Calculated properties

* orthorhombic Cu₂Ag₆In (Immm, orthorhombic): r2SCAN+rVV10 density of states within about 0.2 eV of the Fermi level 0.292 states/eV per atom
* cubic Hf₄BC₃ (Pm3̄m, cubic): MS2 formation energy -0.8 eV/atom
* cubic Ir₃Ge (Pm3̄m, cubic): MS2 volume 14 Å³/atom
* trigonal Mn₂Ir₃Ge (P3̄m1, trigonal), at 6 GPa: PBEsol (remark: doubtful: two programs disagree under PBEsol) spin polarisation near the Fermi level 39.09 %
* orthorhombic HfZrMoTiO₈ (P222, orthorhombic), uniaxially strained by +0.8% along [010]: HSE06 theoretical band gap 2.0 eV
* tetragonal Ta₂VO₆ (P4₂/mnm, tetragonal), under biaxial strain of +2% in the (001) plane: r2SCAN (remark: not the ground state) largest spin moment on one atom 2.458 μB, median energy of the optical transitions 4.936 eV, energy relative to the unstrained cell 9.835 meV/atom, mean in-plane stress, positive in tension 6.973 GPa
* monoclinic Cu₂HgGeS₃Se (Cm, monoclinic): PBEsol shear modulus (Hill average) 26.75 GPa, Young's modulus (Hill average) 71.80 GPa, Poisson's ratio (Hill average) 0.342, longitudinal speed of sound in a polycrystal 4.363 km/s, transverse speed of sound in a polycrystal 2.139 km/s, elastic Debye temperature 261.6 K
* TiSn3S8 (P3m1), +1% uniaxial strain along [1-100]: PBE0-1/3 theoretical smallest direct gap 2.789 eV
* Cr2SSe2 (R-3m): rev-vdW-DF2 density 5.204 g/cm³, mean distance to the nearest neighbour 2.469 Å, lattice constant a 3.517 Å, lattice constant c 26.27 Å, mean distance from the Cr site to its 6 nearest neighbours 2.494 Å
* CaLiBi (P63/mmc): r2SCAN hole mass (harmonic mean over directions) 0.140 m_e
* monoclinic MgCd₃TeSe₃ (Cm, monoclinic): PBEsol theoretical smallest direct gap 0.658 eV
* rhombohedral Tl₃SeO₃F₃ (R3m, rhombohedral): r2SCAN mean electron effective mass 0.53 m_e
* Al2Te2S3 (C2/m), on the lattice of Ga2Te2S3: optB86b-vdW (remark: doubtful) hole mass (harmonic mean over directions) 0.229 m_e
* CdMg3O4 (Pmm2): r2SCAN (remark: doubtful) hole mass (harmonic mean over directions) 2.299 m_e
* tetragonal TiCo₂Sn (P4/mmm, tetragonal), under biaxial strain of +0.5% in the (001) plane: PBEsol density of states within about 0.2 eV of the Fermi level 0.760 states/eV per atom, mean Fermi velocity 1.950 10⁵ m/s, spin polarisation near the Fermi level -29.92 %, largest spin moment on one atom 0.753 μB, energy relative to the unstrained cell 0.678 meV/atom, mean in-plane stress, positive in tension 1.493 GPa; vs expt.: unstrained TiCo2Sn (Fm-3m): ordered moment 1.03 μB (for Co, Moment per Co)
* rhombohedral Ge₆Si₃C (R3m, rhombohedral), under biaxial strain of -1.2% in the (0001) plane: PET-MAD-S 1.6 (machine-learned potential) volume 19 Å³/atom